Computed values

Task: estimate the DFT-HSE06 result for A15 Ta3Au.
Answer: volume 17.6 Å³ per atom
Measurements on Ta3Au (Pm-3n) find a volume of 17.78 Å³/atom (diffraction).